First-principles data

| Formula | Space group | System | Functional | Volume [Å³ per atom] | experimental value |
|---|---|---|---|---|---|
| ordered Si0.5Sn0.5 | Pmma | - | DFT (LDA) | 26.2 | - |
| intermetallic Sc3Ta3Cd2 | P-4m2 | +2% biaxial strain in the (100) plane | PET-OMat-S (machine-learned potential) | 20.5 | - |
| ordered Cd0.5Zn0.5S | P3m1 | -2.4% uniaxial strain along [0001] | PET-OMat-S (machine-learned potential) | 22.9 | - |
| orthorhombic perovskite sodium zinc fluoride | - | - | SevenNet-0 (machine-learned potential) | 12.3 | volume = 11.72 Å³/atom (293 K, diffraction) |